DFT results

formula; space group; system; experiment; functional; mean atomic volume [Å3/atom]
RhCuAl4; I422; -; -; optB88-vdW; 15.6
Sc2PC2; I4/mmm; -; -; GGA-PBEsol; 12.4
CsCl-type rhodium aluminide; -; at 6 GPa; -; r²SCAN; 12.9
quartz (silicon dioxide); P3_121; +2.4% biaxial strain in the (0001) plane; unstrained SiO2 (P3221): volume 13.03 Å³/atom (diffraction); non-SCC DFTB (tight binding); 12.9
zirconium; Fm-3m; -; Zr (Im-3m): volume 23.72 Å³/atom (diffraction); GGA-PBEsol; 22.2
Li2CAs2; I4/mmm; -; -; GGA-PBEsol; 26.2
In2AlP2As; I-4m2; -; -; PET-OMat-S (machine-learned potential); 25.3
indium(III) phosphide; -; -; volume 25.41 Å³/atom (diffraction); GFN1-xTB (tight binding); 26.7